Computed values

L10 FePd (space group P4/mmm) by SCAN (remark: doubtful: it includes the strain energy of another functional's geometry) => formation energy -0.20 eV per atom
Ga2AlBi3 (space group I-4m2) by MACE-MPA-0 (machine-learned potential) => formation energy 0.03 eV per atom
KMo2AgC2 (space group P-6m2) by RPBE => formation energy 0.48 eV per atom
Sr2TiNbO6 (space group P4/mmm) by revTPSS (remark: doubtful: it includes the strain energy of another functional's geometry) => formation energy -2.97 eV per atom
Ge2Bi4Se3Te5 (space group R3m) by rev-vdW-DF2 => formation energy -0.05 eV per atom
K5NaSe3 (space group P-62m) by PBEsol (remark: doubtful: it includes the strain energy of another functional's geometry) => formation energy -0.91 eV per atom
CoNi3Si2 (space group Pmc21) by LDA => formation energy -0.64 eV per atom
HfSe2, atomically thin sheet by PBEsol => formation energy -1.31 eV per atom
SnGe3Si2N8 (space group Pm) by MACE-MPA-0 (machine-learned potential) => formation energy -0.35 eV per atom
TaSi3C4 (space group Pm) by RPBE (remark: doubtful: it includes the strain energy of another functional's geometry) => formation energy 0.57 eV per atom
B1 NaCl by PBEsol => formation energy -1.86 eV per atom [experiment: formation enthalpy = -411 kJ/mol (298 K, bomb calorimetry)]
Mg4CuGaO6 (space group P2/m) by LDA => formation energy -2.52 eV per atom
CrTaO4 (space group Pmn2_1) by AM05 (remark: doubtful: it includes the strain energy of another functional's geometry) => formation energy -2.34 eV per atom
ScIn3Al2N6 (space group Cm) by PET-OMAD-S (machine-learned potential) => formation energy -0.72 eV per atom
LuFe2SiC (space group Cmcm) by PBE => formation energy -0.55 eV per atom
MgZn4O8 (space group F-43m) by LDA (remark: doubtful: it includes the strain energy of another functional's geometry) => formation energy -0.96 eV per atom
InGa2Al2Sb5 (space group R3m) by PET-OMat-S (machine-learned potential) => formation energy -0.12 eV per atom
PbSnAs2 (space group P-6m2) by WC (remark: doubtful: it includes the strain energy of another functional's geometry) => formation energy 0.09 eV per atom
chalcopyrite CdSiAs2 by PBE+D3(BJ) => formation energy -0.07 eV per atom [experiment: formation enthalpy = -74.5 kJ/mol]
BaSrBi (space group Imm2) by r²SCAN (remark: doubtful: it includes the strain energy of another functional's geometry) => formation energy -0.93 eV per atom
TiMo3S7Se (space group P3m1) by rev-vdW-DF2 (remark: doubtful: it includes the strain energy of another functional's geometry) => formation energy -1.05 eV per atom
Dy3Co6In2 (space group Im-3m) by PBE => formation energy -0.14 eV per atom
LiAgCl2 (space group R-3m) by r²SCAN => formation energy -1.34 eV per atom
Mn4Te3Se (space group R-3m) by PBE (remark: doubtful: it includes the strain energy of another functional's geometry) => formation energy -0.12 eV per atom
MoPBr (space group P-6m2) by LAK (remark: doubtful: it includes the strain energy of another functional's geometry) => formation energy 0.02 eV per atom
ZrSi2Ge3 (space group I-4m2) by MACE-MPA-0 (machine-learned potential) => formation energy 0.18 eV per atom
BiTeI (space group P2_1/c) by r2SCAN+D4 (remark: doubtful: it includes the strain energy of another functional's geometry) => formation energy -0.47 eV per atom [experiment: BiTeI (P3m1): formation enthalpy = -82.58 kJ/mol (298 K, EMF data of Aliev and Babanly 2008)]
Al4B2N3As3 (space group P3m1) by rev-vdW-DF2 => formation energy -0.44 eV per atom
InGa6As7 (space group R3m) by PBEsol => formation energy -0.28 eV per atom
Ge5C3 (space group P-43m) by PBEsol => formation energy 0.59 eV per atom
K2AuBiI6 (space group Fm-3m) by PET-OMAD-S (machine-learned potential) => formation energy -0.83 eV per atom
MoZr2TiSi8 (space group Amm2) by r²SCAN => formation energy -0.46 eV per atom